DFT results

* Al₂PbO₄ [Pna2₁, #33]: r2SCAN compression modulus 42 GPa
* AlAgI₄ [Pnma, #62]: r²SCAN+rVV10 compression modulus 12 GPa
* MgCdAs4 [Pc]: r2SCAN compression modulus 49 GPa
* SnSr₂Se₅ [P2₁2₁2, #18]: r²SCAN+rVV10 compression modulus 40 GPa
* GeSi2O6 [P32]: r2SCAN compression modulus 42 GPa
* BiPr₂LaO₄I₄ [P4mm, #99]: r2SCAN compression modulus 24 GPa
* SnHfB [P3̄m1, #164]: r2SCAN compression modulus 123 GPa
* OsNaO₃ [P2₁/m, #11]: r2SCAN compression modulus 120 GPa [experimental value: OsNaO3 (orthorhombic perovskite, Pnma): bulk modulus = 152 GPa (synchrotron XRD compression to 41 GPa)]
* ReNa₂N₃ [Cmc2₁, #36]: r2SCAN compression modulus 52 GPa
* uzonite (As₄S₅): r²SCAN+rVV10 compression modulus 14 GPa
* SnRu₄Ti₂Ge [I4₁/amd, #141]: r²SCAN+rVV10 compression modulus 242 GPa
* Ca3CdZnAs2S2 [P21/m]: r²SCAN+rVV10 compression modulus 62 GPa
* Sb₂As₂OSe₂S₃ [P1̄, #2]: r²SCAN+D4 compression modulus 18 GPa
* Cr₅Si₃ [I4/mcm, #140], non-spin-polarized: r2SCAN compression modulus 247 GPa
* Bi₃AuPd [Pm, #6]: r²SCAN+rVV10 compression modulus 66 GPa
* SnZnAgLiTe₄ [I4̄, #82]: r²SCAN+rVV10 compression modulus 37 GPa